DFT results

formula & symmetry & system & theory & V/N [Å³/atom] & measured \\
\hline
MoPt$_2$Co & Cmcm, #63 & - & DFT-PBEsol & 13.8 & - \\
Ba$_2$CuAgSb$_2$ & P$\bar{6}$m2, #187 & 1/1 superlattice & DFT-PBEsol & 29.3 & - \\
LaYRh2In4 & Amm2 & 1 + 1 superlattice & DFT-PBEsol & 21.8 & - \\
PtRhCo8 & P4/m & 1 + 1 superlattice & MACE-MPA-0 (machine-learned potential) & 11.9 & - \\
TaNbAu6Zn4 & P4/mmm & 1 + 1 superlattice & DFT-PBEsol & 15.9 & - \\
Ti & Im$\bar{3}$m, #229 & - & N12-SX & 17.4 & volume = 17.68 Å³/atom (298 K, diffraction) \\
A15 V$_3$Pt & - & - & GAM & 13.9 & volume = 13.89 Å³/atom (diffraction) \\
BaAuAs & P6$_3$/mmc, #194 & - & optPBE-vdW & 28.3 & - \\